Calculated properties

Q: What does r2SCAN+rVV10 give for S₂Sb₂Te [P2₁/c]?
A: The density is 5.05 g/cm³, the energy above competing phases is 24 meV/atom and the cohesive energy is 3.08 eV/atom.

Q: What does r2SCAN meta-GGA give for LiPZr [P6₃/mmc]?
A: The volume is 14.8 Å³/atom.

Q: What does optB86b-vdW give for Zr2PTe2 [P-3m1]?
A: The calculated band gap is 0.00 eV.

Q: What does r2SCAN meta-GGA give for GeLiMgNi [F-43m]?
A: The formation energy is -0.32 eV/atom.

Task: estimate the r2SCAN+U result for NiAl2O4 [Imma] (remark: or more).
Answer: hole mass in the heaviest direction 50 mₑ

Q: What does r2SCAN meta-GGA give for alpha-F₂Pb [Pnma]?
A: The highest vibration at Γ, without the longitudinal shift is 357 cm⁻¹, the strongest Raman line between 120 and 400 cm⁻¹ is 177 cm⁻¹, the scattering efficiency of the strongest Raman line between 120 and 400 cm⁻¹ is 92.6 10⁻⁹ per cm and steradian, the scattering efficiency of all the Raman lines between 120 and 400 cm⁻¹, longitudinal ones aside is 226.5 10⁻⁹ per cm and steradian and the share of the strongest Raman line between 120 and 400 cm⁻¹ in the spectrum's area is 31 %.
In experiments on F2Pb (Fm-3m), the highest zone-centre phonon is 257 cm⁻¹ (300 K, Raman scattering).

Q: What does r2SCAN+rVV10 give for RbSb [P2₁2₁2₁]?
A: The hole mass in the heaviest direction is 3.64 mₑ, the holes' distance to the next band at their edge is 0.14 eV, the electrons' least distance to the next band, among the states near their edge is 0.34 eV, the holes' least distance to the next band, among the states near their edge is 0.00 eV and the complexity factor of the electrons is 1.2.

Q: What does rev-vdW-DF2 give for CF₅NO [Cm]?
A: The volume is 15.3 Å³/atom.

Task: estimate the r2SCAN meta-GGA result for Al₂CuLiSi [P3m1].
Answer: density 3.19 g/cm³, energy above competing phases 255 meV/atom, cohesive energy 3.46 eV/atom and states at Fermi level 0.27 per eV per atom

Q: What does r2SCAN meta-GGA give for Li2InSn2 [I4/mmm]?
A: The density is 5.66 g/cm³, the energy above competing phases is 142 meV/atom, the cohesive energy is 2.59 eV/atom and the states at Fermi level is 0.38 per eV per atom.

Task: estimate the HSE06 hybrid DFT result for KBiO2 [C2/c].
Answer: calculated band gap 2.87 eV

Task: estimate the HSE06 hybrid DFT result for FSbSrZn [P4/nmm].
Answer: calculated least direct gap 0.56 eV, density 5.52 g/cm³ and energy above competing phases 3 meV/atom

Q: What does HSE06 hybrid DFT give for wolframite-type MgO₄W [P2/c]?
A: The calculated band gap is 4.87 eV.
Experimentally, MgO4W (P2/c) has a band gap of 4.95 eV (77 K, excitation threshold of thermally stimulated luminescence).

Task: estimate the r2SCAN meta-GGA result for Na₃NbO₄ [Pmn2₁].
Answer: hydrostatic piezoelectric coefficient 15.7 pC/N, least principal strain coefficient in a field along the polar axis -18.2 pC/N, largest piezoelectric shear coefficient 54.2 pC/N and largest coupling of a shear thickness vibration 36.7 %

Task: estimate the r2SCAN+rVV10 result for Ge₇Pb₂Te₉ [P31m].
Answer: density 6.61 g/cm³, energy above competing phases 40 meV/atom and cohesive energy 3.30 eV/atom

Q: What does r2SCAN meta-GGA give for CsF₅Hf [P4/mmm]?
A: The net magnetic moment is 0.00 μB/atom.

Task: estimate the r2SCAN+rVV10 result for TaNbCCl2 [P3m1].
Answer: volume 16.9 Å³/atom

Q: What does r2SCAN meta-GGA give for Be₃Co₂Sc [P6/mmm]?
A: The net magnetic moment is 0.00 μB/atom.

Q: What does HSE06 hybrid DFT give for Ba₃N₃Tl [P6₃/m]?
A: The calculated least direct gap is 1.26 eV.

Q: What does DFT (PBEsol) give for BaPt2 [Fd-3m]?
A: The phonon-limited resistivity at 300 K is 26.0 μΩ cm.

Q: What does DFT (PBEsol) give for Y2PdAg [Fm-3m] (wavelength: 633, thickness: 10)?
A: The least plasma energy over polarisations is 5.40 eV, the ratio of the second-greatest to the greatest of the three principal plasma energies is 1, the reflectance at 633 nm is 50 %, the plasmonic quality −ε1/ε2 at 633 nm is 0.35, the lightness L* is 72 and the redness a* is 0.00.

Q: What does DFT (PBEsol) give for BaMg2Al3 [P6/mmm]?
A: The volume is 23.3 Å³/atom.

Q: What does r2SCAN+rVV10 give for InPb₂S₄Tl [Cmmm]?
A: The static dielectric constant is 64.1.

Q: What does r2SCAN meta-GGA give for AgHPt₂ [P3m1]?
A: The net magnetic moment is 0.00 μB/atom.

Task: estimate the HSE06 hybrid DFT result for LaSbPo [P21/m].
Answer: calculated band gap 0.00 eV

Q: What does r2SCAN meta-GGA give for CaGe₃Y₄ [P-31m]?
A: The formation energy is -0.89 eV/atom.

Q: What does a learned potential, quasi-harmonic to first order, on a structure that the potential relaxed and DFT didn't give for CIr₃Zr₅ [P6₃/mcm]?
A: The mean linear thermal expansion at 300 K by a learned potential is 8.2 10⁻⁶/K, the mean linear thermal expansion from 300 to 1000 K by a learned potential is 8.6 10⁻⁶/K, the mean Grüneisen parameter at 300 K by a learned potential is 2.06, the thermal pressure coefficient at 300 K by a learned potential is 4.55 MPa/K, the thermal expansion along a at 300 K by a learned potential is 5.0 10⁻⁶/K and the thermal expansion along b at 300 K by a learned potential is 5.0 10⁻⁶/K.

Task: estimate the r2SCAN meta-GGA result for CdLiO₄V [Cmcm] (temperature: 300).
Answer: lattice thermal conductivity in its best direction at 300 K by the Boltzmann equation in r2SCAN 6.28 W/(m K), mean lattice thermal conductivity with one isotope of each element at 300 K by the Boltzmann equation in r2SCAN 5.72 W/(m K), share of the heat-carrying phonons' scattering that is by four-phonon collisions at 300 K by the Boltzmann equation in r2SCAN 8 %, free path beyond which half of the heat is carried at 300 K by the Boltzmann equation in r2SCAN 34.9 nm, lattice thermal conductivity along a at 300 K by the Boltzmann equation in r2SCAN 6.28 W/(m K) and lattice thermal conductivity along b at 300 K by the Boltzmann equation in r2SCAN 4.56 W/(m K)

Task: estimate the r2SCAN meta-GGA result for C₃HfReSc [P-6m2].
Answer: formation energy -0.54 eV/atom

Task: estimate the r2SCAN, from the Fermi surface result for LiW4O8 [P-4].
Answer: mean plasma frequency 4.20 eV

Q: What does r2SCAN, for the best-conducting or the mean polarisation give for RhTe₃ [C2/m] (wavelength: 633, thickness: 10) (remark: above a zero of ε1 at 1.47 eV that is too damped to count)?
A: The energy of the lowest plasmon for the best-conducting or the mean polarisation is 19.19 eV.

Task: estimate the DFT (PBEsol) result for β-O₂Pt [Pnnm].
Answer: mean width of the phonons, as a share of their frequency, at 300 K by the Boltzmann equation in PBEsol 0.3 %, lattice thermal conductivity in PBEsol at 300 K in the worst direction 92.95 W/(m K), ratio of the lattice thermal conductivity in PBEsol at 300 K in the best direction to that in the worst 2.2, lattice thermal conductivity in its best direction at 300 K by the Boltzmann equation in PBEsol 208.93 W/(m K), free path beyond which half of the heat is carried at 300 K by the Boltzmann equation in PBEsol 165.6 nm and mean lattice thermal conductivity with one isotope of each element at 300 K by the Boltzmann equation in PBEsol 141.64 W/(m K)